First-principles data

Within r²SCAN+rVV10, orthorhombic GaCoLu (space group Pnma) is found to have a bulk modulus B$_0$ of 94 GPa.
TmAuW2O8 (space group P2/c) was studied in HSE06, where its volume equals 13 Å³/atom.
Within r2SCAN, tetragonal ordered W$_{0.875}$Mo$_{0.125}$ (space group P4/mmm) is found to have an area-weighted mean surface energy from the Wulff construction of 3.59 J/m^2, a Wulff area ratio A$_{hkl}$/A$_{total}$ for the dominant form of 33.2 %, a flatness of the crystal's equilibrium form of 1, an elongation of the crystal's equilibrium form of 1.01, an ECS sphericity of 0.96 and an E$_{form}$ (5 nm NP) of 0.443 eV/atom.
Within RPBE, the (100) face of monoclinic NiMoWP$_3$ (space group C2/m) is found to have a RPBE-calculated hydrogen adsorption energy ΔE_H* of -0.39 eV.
Within HSE06, tetragonal BaRbP (space group P4/nmm) is found to have a calculated band-gap energy of 1.4 eV.
Within r2SCAN, trigonal IrGe$_4$ (space group P3$_1$21) is found to have a G-modulus of 69 GPa and an elastic modulus of 175 GPa.
Ca3Cu11 (space group Immm) was studied in r²SCAN+rVV10, where its E$_{form}$ equals 0.0 eV/atom.
Within PBEsol, the (100) face of cubic Zn$_3$Hf$_3$N (space group Fd-3m) is found to have a surface energy σ of 2.1 J/m^2.
Within r²SCAN+U, the (112) surface of YCoO3 (space group Pnma) (on: cation) (remark: with the H2O split) is found to have an adsorption energy of H$_2$O at a cation site of -2.09 eV.
tetragonal ThOS (space group P4/nmm) was studied in r2SCAN (remark: no self-trapped carrier was found), where its E$_{ST}$ (hole) equals 0.00 eV.
In the lab, TiO2 (Pbcn) shows a bulk modulus of 206 GPa (quasi-hydrostatic compression in a laser-heated diamond anvil cell). Within r²SCAN+rVV10, columbite TiO$_2$ is found to have a bulk modulus B$_0$ of 233 GPa.
Within r²SCAN+U, tetragonal V$_4$SrK$_2$O$_{12}$ (space group P4/nbm) is found to have a bulk modulus B$_0$ of 43 GPa.